Relaxed structures from a DFT study of interstitial Ti in WSe2 (P63/mmc)

They can include metastable forms and reference structures, such as a clean host or a free molecule. Learned potentials proposed many of the starting structures, and made any amorphous part.

A periodic cell (Se36TiW18, charge +4), relaxed in HSE06 with forces of up to 0.12 eV/Å left:
55
Lattice="9.9001 0 0 4.95 8.5737 0 0 0 13.1509" pbc="T T T"
Ti 4.944 8.562 0.023
Se 6.604 3.808 1.642
Se 4.961 6.609 1.647
Se 8.266 6.663 1.65
Se 1.674 1.002 1.678
Se 4.95 0.954 1.651
Se 8.23 1.01 1.672
Se 3.3 3.807 1.652
Se 9.903 3.829 1.657
Se 11.539 6.662 1.65
W 3.318 1.915 3.312
W 6.572 1.917 3.308
W 9.896 1.934 3.328
W 4.949 4.732 3.303
W 8.239 4.758 3.306
W 11.552 4.76 3.308
W 6.606 7.615 3.292
W 9.897 7.625 3.304
W 13.188 7.616 3.288
Se 1.658 0.957 4.947
Se 8.244 0.957 4.944
Se 4.951 6.671 4.931
Se 8.244 6.677 4.948
Se 11.563 6.68 4.948
Se 4.954 0.958 4.966
Se 3.308 3.815 4.965
Se 6.596 3.812 4.965
Se 9.901 3.829 4.965
Se 3.291 1.897 8.193
Se 6.603 1.899 8.193
Se 9.899 1.905 8.21
Se 4.949 4.745 8.179
Se 8.256 4.763 8.184
Se 11.538 4.76 8.183
Se 6.607 7.616 8.199
Se 9.895 7.613 8.18
Se 13.19 7.616 8.197
W 4.953 0.948 9.838
W 1.664 0.959 9.848
W 8.242 0.96 9.845
W 3.297 3.816 9.835
W 6.612 3.816 9.838
W 9.901 3.836 9.845
W 4.954 6.642 9.816
W 8.276 6.659 9.839
W 11.53 6.66 9.835
Se 3.309 1.911 11.49
Se 6.585 1.91 11.491
Se 9.892 1.942 11.494
Se 4.947 4.747 11.485
Se 8.246 4.764 11.503
Se 11.549 4.765 11.494
Se 6.614 7.575 11.47
Se 9.9 7.621 11.495
Se 13.18 7.579 11.461

A periodic cell (Se36TiW18, charge -2), relaxed in HSE06 with forces of up to 0.15 eV/Å left:
55
Lattice="9.9001 0 0 4.95 8.5737 0 0 0 13.1509" pbc="T T T"
Ti 3.197 1.882 0.577
Se 1.391 0.794 1.592
Se 5.082 0.911 1.617
Se 3.341 3.976 1.63
Se 6.613 3.818 1.709
Se 9.898 3.81 1.696
Se 8.25 6.664 1.703
Se 11.549 6.67 1.717
Se 8.221 0.969 1.758
Se 4.959 6.638 1.753
W 3.336 1.919 3.306
W 9.876 1.936 3.386
W 6.596 1.968 3.415
W 5.01 4.74 3.418
W 8.256 4.759 3.37
W 11.523 4.76 3.367
W 6.616 7.58 3.398
W 9.883 7.596 3.373
W 13.189 7.602 3.373
Se 1.696 0.983 4.971
Se 4.934 0.954 5.001
Se 8.255 0.951 5.028
Se 3.298 3.792 4.996
Se 9.904 3.819 5.032
Se 4.958 6.673 5.038
Se 8.264 6.662 5.035
Se 11.539 6.66 5.012
Se 6.645 3.831 5.073
Se 3.307 1.906 8.149
Se 6.62 1.916 8.114
Se 9.881 1.904 8.105
Se 4.975 4.774 8.117
Se 11.528 4.77 8.114
Se 6.588 7.61 8.113
Se 9.91 7.593 8.107
Se 8.26 4.769 8.176
Se 13.191 7.618 8.156
W 5.018 0.9 9.749
W 1.593 0.929 9.752
W 8.259 0.976 9.791
W 6.591 3.8 9.79
W 9.939 3.778 9.798
W 3.298 3.889 9.753
W 4.968 6.668 9.788
W 8.254 6.724 9.792
W 11.527 6.652 9.787
Se 3.311 1.904 11.307
Se 6.591 1.9 11.448
Se 4.947 4.763 11.444
Se 8.258 4.771 11.424
Se 13.195 7.619 11.439
Se 9.916 1.888 11.467
Se 11.559 4.754 11.464
Se 6.59 7.642 11.455
Se 9.904 7.628 11.461

A periodic cell (Se36TiW18, charge -2, net moment 4 μB), relaxed in HSE06 with forces of up to 0.24 eV/Å left:
55
Lattice="9.9001 0 0 4.95 8.5737 0 0 0 13.1509" pbc="T T T"
Ti 3.243 1.881 0.45
Se 1.466 0.848 1.66
Se 5.062 0.918 1.725
Se 8.255 0.968 1.749
Se 6.614 3.818 1.729
Se 9.902 3.805 1.717
Se 3.327 3.923 1.73
Se 4.96 6.665 1.746
Se 8.251 6.667 1.719
Se 11.538 6.658 1.762
W 3.346 1.937 3.371
W 6.609 1.93 3.407
W 9.864 1.943 3.415
W 11.523 4.732 3.413
W 4.976 4.759 3.407
W 8.26 4.764 3.387
W 6.613 7.565 3.411
W 9.864 7.61 3.411
W 13.197 7.618 3.383
Se 1.689 0.972 4.999
Se 4.942 0.962 5.043
Se 3.307 3.806 5.046
Se 11.544 6.667 5.03
Se 8.245 0.943 5.053
Se 6.623 3.822 5.06
Se 9.884 3.819 5.067
Se 8.254 6.65 5.062
Se 4.943 6.671 5.05
Se 3.303 1.907 8.102
Se 6.63 1.923 8.093
Se 9.873 1.907 8.092
Se 4.985 4.777 8.097
Se 11.516 4.781 8.092
Se 6.588 7.596 8.089
Se 9.903 7.583 8.091
Se 13.196 7.618 8.139
Se 8.26 4.769 8.152
W 1.593 0.918 9.712
W 5.021 0.907 9.706
W 3.301 3.896 9.707
W 8.251 0.969 9.775
W 6.602 3.808 9.779
W 9.923 3.789 9.776
W 4.966 6.665 9.774
W 8.246 6.706 9.776
W 11.534 6.66 9.771
Se 3.315 1.911 11.238
Se 6.577 1.898 11.43
Se 9.919 1.884 11.44
Se 4.938 4.75 11.428
Se 8.259 4.77 11.42
Se 11.564 4.753 11.429
Se 6.593 7.649 11.438
Se 9.901 7.637 11.432
Se 13.195 7.617 11.427

A periodic cell (Se36TiW18, charge -3, net moment 1 μB), relaxed in HSE06 with forces of up to 0.15 eV/Å left:
55
Lattice="9.9001 0 0 4.95 8.5737 0 0 0 13.1509" pbc="T T T"
Ti 3.208 1.853 0.487
Se 1.444 0.833 1.685
Se 5.066 0.899 1.657
Se 8.235 0.971 1.745
Se 6.615 3.823 1.707
Se 9.9 3.806 1.701
Se 3.329 3.949 1.664
Se 4.967 6.655 1.747
Se 8.25 6.668 1.71
Se 11.546 6.665 1.744
W 3.363 1.942 3.314
W 6.59 1.953 3.395
W 9.85 1.95 3.403
W 4.994 4.746 3.404
W 11.52 4.74 3.386
W 8.258 4.763 3.377
W 6.621 7.555 3.415
W 9.868 7.595 3.394
W 13.198 7.613 3.374
Se 1.702 0.988 4.972
Se 4.936 0.959 5.019
Se 8.235 0.95 5.037
Se 3.302 3.799 5.018
Se 4.946 6.665 5.046
Se 11.55 6.663 5.014
Se 6.634 3.826 5.061
Se 9.894 3.825 5.051
Se 8.262 6.646 5.059
Se 6.621 1.921 8.108
Se 9.888 1.892 8.1
Se 4.984 4.773 8.114
Se 11.495 4.785 8.074
Se 6.581 7.613 8.102
Se 9.908 7.563 8.072
Se 3.328 1.921 8.16
Se 8.263 4.772 8.175
Se 13.185 7.616 8.157
W 5.058 0.832 9.736
W 1.594 0.916 9.747
W 3.252 3.968 9.736
W 8.254 0.982 9.786
W 6.604 3.802 9.787
W 9.949 3.774 9.789
W 11.499 6.635 9.782
W 4.971 6.665 9.785
W 8.254 6.737 9.785
Se 3.357 1.944 11.226
Se 6.587 1.903 11.444
Se 4.949 4.757 11.436
Se 8.263 4.773 11.413
Se 13.185 7.616 11.427
Se 9.92 1.881 11.462
Se 11.534 4.766 11.481
Se 6.588 7.644 11.46
Se 9.902 7.607 11.48

A periodic cell (Se36TiW18, charge -3, net moment 3 μB), relaxed in HSE06 with forces of up to 0.12 eV/Å left:
55
Lattice="9.9001 0 0 4.95 8.5737 0 0 0 13.1509" pbc="T T T"
Ti 3.268 1.901 0.437
Se 1.502 0.865 1.674
Se 5.061 0.911 1.7
Se 8.257 0.97 1.745
Se 6.609 3.814 1.723
Se 9.898 3.807 1.707
Se 3.324 3.929 1.698
Se 4.959 6.666 1.742
Se 8.249 6.662 1.712
Se 11.537 6.657 1.758
W 3.337 1.935 3.373
W 6.61 1.929 3.404
W 9.867 1.95 3.412
W 11.522 4.727 3.408
W 4.973 4.758 3.402
W 8.259 4.762 3.383
W 6.618 7.562 3.409
W 9.859 7.607 3.408
W 13.197 7.62 3.375
Se 1.679 0.966 5.005
Se 4.941 0.961 5.039
Se 3.307 3.805 5.045
Se 4.941 6.67 5.044
Se 11.544 6.665 5.022
Se 8.248 0.945 5.051
Se 6.622 3.82 5.058
Se 9.878 3.819 5.066
Se 8.25 6.644 5.061
Se 3.337 1.926 8.14
Se 6.621 1.925 8.108
Se 9.877 1.902 8.096
Se 4.986 4.773 8.111
Se 11.489 4.787 8.063
Se 6.586 7.604 8.095
Se 9.901 7.552 8.061
Se 8.26 4.769 8.155
Se 13.188 7.614 8.153
W 5.05 0.816 9.721
W 1.603 0.926 9.718
W 3.244 3.967 9.722
W 8.249 0.978 9.779
W 6.611 3.816 9.784
W 9.936 3.793 9.779
W 11.495 6.633 9.777
W 4.972 6.66 9.777
W 8.259 6.714 9.778
Se 3.352 1.933 11.2
Se 6.581 1.904 11.432
Se 9.924 1.881 11.44
Se 4.947 4.755 11.433
Se 8.261 4.772 11.422
Se 13.189 7.616 11.424
Se 6.592 7.655 11.435
Se 11.533 4.762 11.471
Se 9.896 7.603 11.475

A periodic cell (Se36TiW18, net moment 4 μB), relaxed in HSE06:
55
Lattice="9.9001 0 0 4.95 8.5737 0 0 0 13.1509" pbc="T T T"
Se 4.958 0.965 1.707
Se 3.308 3.816 1.706
Se 6.599 3.813 1.709
Se 9.9 3.813 1.714
Se 8.25 6.675 1.708
Se 11.551 6.675 1.721
Se 1.651 0.954 1.77
Se 8.253 0.955 1.76
Se 4.951 6.681 1.766
W 3.316 1.918 3.365
W 6.595 1.908 3.371
W 9.888 1.926 3.405
W 4.945 4.753 3.37
W 8.246 4.769 3.362
W 11.55 4.753 3.361
W 6.626 7.601 3.408
W 9.885 7.627 3.363
W 13.177 7.62 3.408
Se 1.663 0.964 5.033
Se 4.954 0.964 5.018
Se 8.242 0.964 5.047
Se 3.306 3.815 5.02
Se 6.597 3.815 5.016
Se 9.9 3.836 5.025
Se 4.951 6.666 5.04
Se 8.271 6.66 5.035
Se 11.527 6.66 5.024
Se 3.323 1.914 8.121
Se 6.579 1.913 8.109
Se 9.899 1.907 8.105
Se 4.949 4.737 8.12
Se 8.252 4.759 8.128
Se 11.544 4.758 8.124
Se 6.607 7.609 8.097
Se 9.895 7.61 8.126
Se 13.186 7.609 8.111
W 1.673 0.954 9.737
W 8.223 0.973 9.736
W 4.962 6.647 9.74
W 4.965 0.947 9.781
W 3.299 3.821 9.784
W 6.604 3.804 9.782
W 9.904 3.821 9.775
W 8.254 6.665 9.773
W 11.534 6.655 9.779
Se 3.299 1.898 11.424
Se 6.6 1.899 11.436
Se 9.899 1.893 11.377
Se 4.95 4.76 11.431
Se 8.251 4.76 11.436
Se 11.541 4.757 11.438
Se 6.596 7.619 11.385
Se 9.892 7.608 11.437
Se 13.199 7.619 11.374
Ti 9.897 0.002 13.148

A periodic cell (Se36TiW18, charge +3, net moment 1 μB), relaxed in DD-RSH-CAM:
55
Lattice="9.9001 0 0 4.95 8.5737 0 0 0 13.1509" pbc="T T T"
Ti 14.84 8.568 0.011
Se 4.948 0.956 1.647
Se 3.298 3.813 1.645
Se 6.604 3.815 1.636
Se 9.902 3.833 1.649
Se 8.266 6.666 1.648
Se 11.539 6.667 1.646
Se 1.681 0.983 1.67
Se 8.223 1.004 1.656
Se 4.971 6.623 1.651
W 3.315 1.917 3.308
W 6.574 1.918 3.302
W 9.895 1.927 3.31
W 4.947 4.734 3.301
W 8.239 4.759 3.304
W 11.551 4.761 3.305
W 6.612 7.611 3.303
W 9.897 7.625 3.305
W 13.189 7.618 3.287
Se 8.246 0.958 4.946
Se 4.949 6.667 4.942
Se 1.656 0.959 4.952
Se 4.954 0.961 4.969
Se 3.306 3.815 4.97
Se 6.595 3.81 4.968
Se 9.901 3.82 4.965
Se 8.251 6.672 4.962
Se 11.564 6.68 4.955
Se 3.289 1.896 8.186
Se 6.598 1.903 8.181
Se 9.901 1.908 8.2
Se 4.949 4.753 8.179
Se 8.256 4.764 8.179
Se 11.541 4.759 8.176
Se 6.605 7.615 8.197
Se 9.894 7.611 8.176
Se 13.193 7.614 8.193
W 4.953 0.948 9.838
W 8.239 0.963 9.84
W 3.299 3.813 9.838
W 6.61 3.815 9.84
W 9.903 3.836 9.846
W 4.956 6.647 9.832
W 8.274 6.657 9.844
W 11.533 6.657 9.837
W 1.663 0.957 9.852
Se 3.31 1.907 11.496
Se 6.585 1.907 11.495
Se 9.884 1.939 11.493
Se 4.948 4.742 11.495
Se 8.246 4.758 11.509
Se 11.552 4.76 11.5
Se 6.62 7.579 11.489
Se 9.902 7.618 11.498
Se 13.172 7.592 11.47

A periodic cell (Se36TiW18, charge +2, net moment 2 μB), relaxed in DD-RSH-CAM:
55
Lattice="9.9001 0 0 4.95 8.5737 0 0 0 13.1509" pbc="T T T"
Se 1.683 0.975 1.734
Se 4.952 0.96 1.687
Se 8.219 0.978 1.729
Se 3.303 3.816 1.685
Se 6.603 3.817 1.678
Se 9.902 3.822 1.688
Se 4.953 6.636 1.731
Se 8.256 6.673 1.689
Se 11.55 6.673 1.69
W 6.576 1.922 3.349
W 4.949 4.737 3.349
W 8.244 4.762 3.341
W 11.549 4.763 3.342
W 9.897 7.624 3.343
W 3.319 1.92 3.351
W 9.895 1.922 3.361
W 6.611 7.612 3.363
W 13.184 7.614 3.361
Se 1.662 0.964 5.001
Se 4.954 0.96 5.007
Se 8.242 0.965 5.002
Se 3.303 3.817 5.008
Se 6.602 3.816 5.008
Se 9.902 3.823 5.002
Se 4.952 6.661 5.002
Se 8.259 6.669 5.004
Se 11.546 6.67 5.004
Se 3.303 1.904 8.14
Se 6.591 1.905 8.14
Se 9.898 1.913 8.142
Se 4.948 4.75 8.142
Se 8.247 4.758 8.136
Se 11.546 4.756 8.136
Se 6.608 7.609 8.143
Se 9.896 7.614 8.137
Se 13.188 7.609 8.144
W 4.953 0.95 9.801
W 1.666 0.959 9.783
W 8.239 0.962 9.781
W 3.3 3.811 9.802
W 6.606 3.812 9.803
W 9.9 3.837 9.795
W 4.955 6.651 9.783
W 8.273 6.652 9.795
W 11.53 6.653 9.793
Se 9.897 1.937 11.413
Se 6.63 7.596 11.416
Se 13.166 7.599 11.409
Se 3.3 1.9 11.454
Se 6.593 1.901 11.455
Se 4.947 4.752 11.456
Se 8.246 4.756 11.466
Se 11.547 4.757 11.459
Se 9.898 7.613 11.457
Ti 9.898 0 13.148

A periodic cell (Se36TiW18, charge +1, net moment 3 μB), relaxed in DD-RSH-CAM:
{"group": "P-1", "cell": {"a": 9.9, "b": 9.9, "c": 13.151, "alpha": 90.0, "beta": 90.0, "gamma": 120.0}, "sites": [["Se", "2i", 0.053, 0.2757, 0.1173], ["Se", "2i", 0.0555, 0.277, 0.3704], ["Se", "2i", 0.0556, 0.6105, 0.1183], ["Se", "2i", 0.0556, 0.6103, 0.3711], ["Se", "2i", 0.0557, 0.9437, 0.3708], ["Se", "2i", 0.0558, 0.9437, 0.1182], ["Se", "2i", 0.2755, 0.3882, 0.8827], ["Se", "2i", 0.2764, 0.7243, 0.8828], ["Se", "2i", 0.2765, 0.0539, 0.8823], ["Se", "2i", 0.2767, 0.3893, 0.6343], ["Se", "2i", 0.2778, 0.7229, 0.6295], ["Se", "2i", 0.2779, 0.0567, 0.6299], ["Se", "2i", 0.388, 0.6119, 0.1173], ["Se", "2i", 0.3882, 0.2757, 0.1176], ["Se", "2i", 0.3882, 0.611, 0.3658], ["Se", "2i", 0.3887, 0.9436, 0.3707], ["Se", "2i", 0.3887, 0.944, 0.1184], ["Se", "2i", 0.3891, 0.2771, 0.3654], ["Ti", "1h", 0.5, 0.5, 0.5], ["W", "2i", 0.0526, 0.2762, 0.7557], ["W", "2i", 0.0551, 0.9443, 0.7554], ["W", "2i", 0.0556, 0.6114, 0.7555], ["W", "2i", 0.2744, 0.3881, 0.2413], ["W", "2i", 0.2768, 0.7237, 0.2442], ["W", "2i", 0.2768, 0.0536, 0.2444], ["W", "2i", 0.3856, 0.6123, 0.7589], ["W", "2i", 0.3876, 0.2752, 0.7583], ["W", "2i", 0.3886, 0.9441, 0.7554]]}

A periodic cell (Se36TiW18, net moment 2 μB), relaxed in DD-RSH-CAM with forces of up to 0.11 eV/Å left:
55
Lattice="9.9001 0 0 4.95 8.5737 0 0 0 13.1509" pbc="T T T"
Se 4.951 0.96 1.679
Se 3.307 3.807 1.694
Se 6.597 3.816 1.685
Se 9.902 3.828 1.674
Se 4.951 6.654 1.746
Se 8.261 6.67 1.69
Se 11.548 6.675 1.696
Se 1.639 0.96 1.769
Se 8.255 0.965 1.763
W 3.324 1.902 3.357
W 6.571 1.913 3.354
W 9.888 1.989 3.4
W 4.947 4.752 3.359
W 8.263 4.763 3.352
W 11.538 4.761 3.351
W 6.617 7.58 3.389
W 9.897 7.64 3.351
W 13.183 7.595 3.387
Se 1.652 0.959 5.017
Se 4.957 0.963 5.023
Se 8.245 0.962 5.02
Se 3.305 3.806 5.011
Se 6.602 3.813 5.013
Se 9.905 3.857 5.045
Se 4.951 6.652 5.031
Se 8.279 6.663 5.026
Se 11.532 6.666 5.021
Se 3.317 1.907 8.124
Se 6.57 1.91 8.118
Se 9.899 1.921 8.114
Se 4.945 4.717 8.1
Se 8.248 4.761 8.131
Se 11.544 4.768 8.133
Se 6.605 7.611 8.124
Se 9.893 7.61 8.121
Se 13.197 7.615 8.128
W 4.963 6.586 9.745
W 4.953 0.933 9.794
W 1.667 0.977 9.757
W 8.232 0.994 9.754
W 3.312 3.814 9.793
W 6.587 3.81 9.792
W 9.903 3.822 9.785
W 8.278 6.661 9.79
W 11.525 6.671 9.787
Se 3.302 1.899 11.447
Se 9.899 1.919 11.396
Se 6.594 7.608 11.383
Se 13.211 7.614 11.375
Se 6.589 1.904 11.454
Se 4.947 4.746 11.47
Se 8.252 4.758 11.459
Se 11.542 4.766 11.45
Se 9.899 7.613 11.466
Ti 9.896 0.003 13.147

A periodic cell (Se36TiW18, charge -1, net moment 5 μB), relaxed in DD-RSH-CAM:
55
Lattice="9.9001 0 0 4.95 8.5737 0 0 0 13.1509" pbc="T T T"
Ti 3.298 1.914 0.432
Se 1.542 0.89 1.747
Se 6.607 3.814 1.73
Se 9.903 3.81 1.727
Se 8.251 6.67 1.731
Se 11.543 6.663 1.745
Se 5.053 0.898 1.752
Se 8.252 0.966 1.756
Se 3.307 3.93 1.753
Se 4.96 6.663 1.752
W 3.301 1.905 3.398
W 6.616 1.938 3.418
W 9.871 1.938 3.423
W 4.986 4.761 3.418
W 8.252 4.76 3.391
W 11.51 4.766 3.419
W 6.609 7.575 3.424
W 9.884 7.58 3.419
W 13.188 7.609 3.389
Se 1.656 0.955 5.042
Se 4.947 0.952 5.044
Se 3.3 3.808 5.045
Se 8.247 0.943 5.06
Se 6.625 3.823 5.074
Se 9.884 3.821 5.074
Se 8.252 6.65 5.072
Se 4.942 6.669 5.06
Se 11.554 6.67 5.06
Se 3.302 1.905 8.082
Se 6.629 1.921 8.08
Se 9.867 1.913 8.079
Se 4.981 4.776 8.082
Se 8.256 4.767 8.137
Se 11.519 4.779 8.08
Se 6.589 7.59 8.078
Se 9.904 7.584 8.077
Se 13.195 7.618 8.128
W 1.593 0.92 9.694
W 5.018 0.911 9.695
W 3.302 3.888 9.696
W 8.251 0.971 9.765
W 6.598 3.807 9.766
W 9.923 3.797 9.767
W 4.966 6.662 9.763
W 8.251 6.702 9.766
W 11.535 6.661 9.762
Se 3.302 1.901 11.199
Se 6.578 1.897 11.421
Se 9.918 1.888 11.423
Se 4.936 4.748 11.419
Se 8.255 4.768 11.413
Se 11.564 4.753 11.421
Se 6.593 7.645 11.421
Se 9.9 7.637 11.422
Se 13.196 7.617 11.418

A periodic cell (Se36TiW18, charge +4), relaxed in DD-RSH-CAM:
55
Lattice="9.9001 0 0 4.95 8.5737 0 0 0 13.1509" pbc="T T T"
Ti 9.892 0.004 0.046
Se 1.704 0.986 1.583
Se 4.951 0.958 1.607
Se 8.193 0.995 1.577
Se 3.301 3.816 1.603
Se 6.608 3.819 1.588
Se 9.905 3.844 1.599
Se 4.955 6.606 1.58
Se 8.276 6.665 1.601
Se 11.532 6.663 1.604
W 9.893 1.92 3.227
W 6.607 7.611 3.23
W 13.187 7.617 3.229
W 3.312 1.916 3.259
W 6.58 1.923 3.255
W 4.952 4.736 3.255
W 8.238 4.758 3.257
W 11.554 4.76 3.263
W 9.897 7.628 3.265
Se 1.642 0.954 4.887
Se 4.955 0.968 4.927
Se 8.258 0.957 4.889
Se 3.31 3.815 4.928
Se 6.6 3.813 4.929
Se 9.9 3.802 4.909
Se 4.953 6.677 4.888
Se 8.239 6.678 4.912
Se 11.568 6.683 4.914
Se 3.286 1.893 8.224
Se 6.608 1.897 8.227
Se 4.95 4.766 8.229
Se 8.255 4.764 8.222
Se 11.535 4.761 8.221
Se 6.596 7.614 8.249
Se 9.894 7.6 8.222
Se 9.897 1.901 8.252
Se 13.203 7.617 8.255
W 4.952 0.945 9.876
W 1.665 0.957 9.902
W 8.241 0.964 9.906
W 3.295 3.814 9.878
W 6.612 3.815 9.885
W 9.899 3.832 9.896
W 4.958 6.65 9.905
W 8.265 6.655 9.895
W 11.541 6.659 9.891
Se 3.315 1.908 11.534
Se 6.575 1.908 11.539
Se 4.945 4.732 11.541
Se 11.551 4.757 11.543
Se 9.899 7.618 11.539
Se 9.899 1.937 11.564
Se 8.24 4.755 11.558
Se 6.628 7.597 11.568
Se 13.171 7.598 11.56

A periodic cell (Se36TiW18, charge +4), relaxed in DD-RSH-CAM with forces of up to 0.13 eV/Å left:
55
Lattice="9.9001 0 0 4.95 8.5737 0 0 0 13.1509" pbc="T T T"
Ti 4.944 8.564 0.021
Se 6.604 3.809 1.642
Se 4.961 6.609 1.649
Se 8.267 6.663 1.65
Se 1.679 1.002 1.679
Se 4.95 0.955 1.651
Se 8.226 1.01 1.673
Se 3.301 3.808 1.652
Se 9.903 3.829 1.657
Se 11.539 6.662 1.651
W 3.319 1.915 3.316
W 6.572 1.917 3.312
W 9.896 1.933 3.329
W 4.949 4.732 3.307
W 8.238 4.758 3.309
W 11.552 4.759 3.311
W 6.607 7.615 3.296
W 9.897 7.625 3.308
W 13.187 7.616 3.292
Se 8.245 0.957 4.949
Se 4.951 6.671 4.937
Se 1.658 0.957 4.952
Se 4.954 0.959 4.973
Se 3.308 3.816 4.971
Se 6.597 3.813 4.971
Se 9.901 3.828 4.97
Se 8.245 6.677 4.954
Se 11.563 6.68 4.954
Se 3.291 1.897 8.187
Se 6.603 1.899 8.187
Se 9.898 1.905 8.204
Se 4.949 4.746 8.174
Se 8.255 4.762 8.178
Se 11.538 4.759 8.177
Se 6.607 7.615 8.193
Se 9.894 7.613 8.173
Se 13.19 7.615 8.191
W 4.953 0.948 9.835
W 1.665 0.959 9.844
W 8.242 0.961 9.841
W 3.297 3.816 9.832
W 6.612 3.816 9.835
W 9.901 3.837 9.841
W 4.954 6.643 9.814
W 8.277 6.659 9.835
W 11.53 6.659 9.831
Se 3.309 1.911 11.49
Se 6.584 1.91 11.492
Se 9.892 1.944 11.493
Se 4.947 4.746 11.486
Se 8.245 4.764 11.504
Se 11.548 4.765 11.494
Se 6.618 7.575 11.469
Se 9.899 7.62 11.495
Se 13.176 7.578 11.46

A periodic cell (Se36TiW18, charge -2), relaxed in DD-RSH-CAM with forces of up to 0.13 eV/Å left:
55
Lattice="9.9001 0 0 4.95 8.5737 0 0 0 13.1509" pbc="T T T"
Ti 3.198 1.882 0.572
Se 1.393 0.796 1.586
Se 5.084 0.91 1.613
Se 3.34 3.978 1.626
Se 6.613 3.818 1.704
Se 9.898 3.81 1.691
Se 4.959 6.639 1.748
Se 8.25 6.664 1.699
Se 11.549 6.67 1.712
Se 8.223 0.969 1.753
W 3.335 1.918 3.31
W 9.878 1.935 3.387
W 6.597 1.966 3.414
W 5.008 4.741 3.416
W 8.256 4.759 3.369
W 11.523 4.76 3.367
W 6.615 7.582 3.398
W 9.883 7.596 3.373
W 13.189 7.602 3.371
Se 1.696 0.983 4.978
Se 4.935 0.954 5.006
Se 8.256 0.951 5.032
Se 3.298 3.792 5
Se 9.904 3.819 5.036
Se 4.958 6.673 5.041
Se 8.264 6.662 5.038
Se 11.538 6.661 5.015
Se 6.644 3.831 5.074
Se 3.306 1.905 8.145
Se 6.62 1.916 8.111
Se 9.881 1.903 8.102
Se 4.974 4.773 8.113
Se 11.528 4.769 8.111
Se 6.587 7.61 8.11
Se 9.91 7.593 8.105
Se 8.26 4.769 8.173
Se 13.191 7.618 8.153
W 5.019 0.901 9.75
W 1.592 0.928 9.752
W 8.258 0.976 9.791
W 6.591 3.8 9.79
W 9.939 3.778 9.798
W 3.299 3.889 9.754
W 4.968 6.668 9.789
W 8.253 6.724 9.793
W 11.527 6.652 9.787
Se 3.311 1.903 11.307
Se 4.946 4.762 11.449
Se 8.257 4.77 11.43
Se 13.195 7.619 11.444
Se 6.59 1.901 11.453
Se 9.916 1.888 11.473
Se 11.559 4.755 11.468
Se 6.59 7.642 11.461
Se 9.904 7.628 11.466

A periodic cell (Se36TiW18, charge -2, net moment 4 μB), relaxed in DD-RSH-CAM with forces of up to 0.29 eV/Å left:
55
Lattice="9.9001 0 0 4.95 8.5737 0 0 0 13.1509" pbc="T T T"
Ti 3.246 1.885 0.429
Se 1.472 0.852 1.669
Se 5.059 0.921 1.736
Se 8.257 0.966 1.746
Se 6.614 3.817 1.725
Se 9.903 3.804 1.713
Se 3.33 3.919 1.741
Se 4.959 6.666 1.741
Se 8.25 6.668 1.718
Se 11.535 6.656 1.759
W 3.339 1.93 3.393
W 6.613 1.93 3.409
W 9.867 1.941 3.416
W 11.527 4.73 3.414
W 4.978 4.761 3.409
W 8.26 4.762 3.387
W 6.61 7.57 3.411
W 9.864 7.617 3.412
W 13.195 7.616 3.383
Se 1.679 0.967 5.015
Se 11.54 6.665 5.034
Se 8.247 0.942 5.059
Se 4.948 0.965 5.054
Se 3.311 3.809 5.057
Se 6.625 3.822 5.065
Se 9.885 3.818 5.071
Se 4.943 6.672 5.054
Se 8.254 6.652 5.065
Se 3.305 1.907 8.093
Se 6.631 1.924 8.084
Se 9.87 1.906 8.084
Se 4.985 4.775 8.09
Se 8.261 4.769 8.148
Se 11.514 4.781 8.085
Se 6.587 7.596 8.084
Se 9.904 7.58 8.084
Se 13.197 7.618 8.137
W 1.591 0.92 9.707
W 5.026 0.902 9.702
W 3.3 3.899 9.704
W 8.248 0.973 9.773
W 6.599 3.806 9.777
W 9.925 3.785 9.774
W 4.968 6.661 9.772
W 8.246 6.71 9.775
W 11.533 6.66 9.771
Se 3.318 1.911 11.211
Se 6.573 1.9 11.436
Se 9.917 1.882 11.444
Se 4.938 4.747 11.433
Se 8.259 4.77 11.421
Se 11.563 4.752 11.432
Se 9.9 7.636 11.437
Se 13.196 7.619 11.43
Se 6.591 7.651 11.439

A periodic cell (Se36TiW18, charge -3, net moment 1 μB), relaxed in DD-RSH-CAM with forces of up to 0.16 eV/Å left:
55
Lattice="9.9001 0 0 4.95 8.5737 0 0 0 13.1509" pbc="T T T"
Ti 3.21 1.882 0.415
Se 5.047 0.912 1.716
Se 8.234 0.977 1.744
Se 6.628 3.824 1.676
Se 9.905 3.803 1.695
Se 3.336 3.938 1.711
Se 8.247 6.664 1.695
Se 1.494 0.852 1.753
Se 4.966 6.649 1.756
Se 11.541 6.659 1.75
W 3.295 1.95 3.348
W 9.86 1.94 3.406
W 6.608 1.997 3.404
W 5.027 4.722 3.414
W 11.528 4.728 3.392
W 8.253 4.768 3.382
W 6.632 7.549 3.419
W 9.85 7.574 3.399
W 13.187 7.62 3.378
Se 1.676 0.964 5.022
Se 4.931 0.97 5.016
Se 8.23 0.956 5.049
Se 3.314 3.808 5.046
Se 4.945 6.659 5.045
Se 11.546 6.657 5.015
Se 6.651 3.832 5.098
Se 9.892 3.821 5.064
Se 8.258 6.643 5.084
Se 3.325 1.918 8.128
Se 6.623 1.923 8.088
Se 9.88 1.887 8.072
Se 4.99 4.77 8.088
Se 11.496 4.785 8.064
Se 6.571 7.604 8.072
Se 9.91 7.565 8.064
Se 8.267 4.773 8.176
Se 13.193 7.616 8.158
W 5.061 0.848 9.723
W 1.579 0.907 9.715
W 3.271 3.963 9.72
W 8.253 1 9.781
W 6.585 3.795 9.784
W 9.962 3.751 9.779
W 4.989 6.65 9.779
W 11.5 6.635 9.778
W 8.237 6.76 9.775
Se 3.341 1.935 11.174
Se 8.265 4.776 11.4
Se 13.19 7.617 11.42
Se 6.576 1.908 11.455
Se 9.929 1.873 11.468
Se 4.946 4.746 11.45
Se 11.541 4.762 11.472
Se 9.9 7.613 11.475
Se 6.586 7.662 11.463
